- monoclinic AgAlCdTe3 (Cm), under biaxial strain of -0.8% in the (001) plane: LDA (remark: doubtful) hole mass (harmonic mean over directions) 0.608 m_e
- LuAlH6 (R-3m), at 6 GPa: LDA (remark: doubtful) hole mass (harmonic mean over directions) 0.356 m_e
- hexagonal As2Ba3BiNa3 (P-62m): SCAN hole mass (harmonic mean over directions) 0.284 m_e
- monoclinic CaO5Se2 (C2/c): r2SCAN hole mass (harmonic mean over directions) 2.829 m_e
- chalcopyrite AlCuS2: PBEsol hole mass (harmonic mean over directions) 0.647 m_e; vs measured: hole mass = 1.1 m_e (single crystal, heavy holes, topmost valence band V1, from exciton translation mass 1.0-1.3, exciton reflectivity analysis)
- tetragonal Br5CsSn2 (I4/mcm), ε_[110] = +3%, uniaxial: PBEsol+D3 (remark: doubtful) hole mass (harmonic mean over directions) 2.129 m_e
- orthorhombic AlKO2, +1.6% biaxial strain parallel to (001), zero out-of-plane strain: LDA (remark: doubtful) hole mass (harmonic mean over directions) 3.735 m_e
- Ba2SeH2 (I4/mmm), +1.6% uniaxial strain along [100], other dimensions held: r2SCAN (remark: doubtful: two programs disagree under PBEsol) hole mass (harmonic mean over directions) 2.161 m_e
- trigonal Bi2Ge2S5 (P-3m1): LDA (remark: doubtful: the gap is so narrow that the bands may be inverted) hole mass (harmonic mean over directions) 0.210 m_e
- monoclinic C10H4Br4N2 (Cc), under 2 GPa: LDA hole mass (harmonic mean over directions) 7.010 m_e
- monoclinic ordered Al0.75Ga0.25O (C2): LDA hole mass (harmonic mean over directions) 1.158 m_e
- Ba2GeSe2S2 (P21/m), on the lattice of Ba2SiSe2S2: r2SCAN (remark: doubtful) hole mass (harmonic mean over directions) 0.442 m_e
- monoclinic BrIrTe (C2/m): TPSS hole mass (harmonic mean over directions) 0.837 m_e
- NaBi2TaO6 (R3), R3 order with 50% unlike pairs: PBEsol (remark: doubtful) hole mass (harmonic mean over directions) 2.902 m_e
- β-FeSi2, under biaxial strain of -2% in the (010) plane: r2SCAN hole mass (harmonic mean over directions) 0.276 m_e, energy relative to the unstrained cell 13.33 meV/atom, mean in-plane stress, positive in tension -9.106 GPa; vs measured: unstrained FeSi2 (Cmce): hole mass = 0.9 m_e (multi-band fit to Udono's measured conductivity)
- rhombohedral Cd4Mg3Se7 (R3m), fixed Mg3Zn4Se7 cell: r²SCAN+SOC hole mass (harmonic mean over directions) 0.377 m_e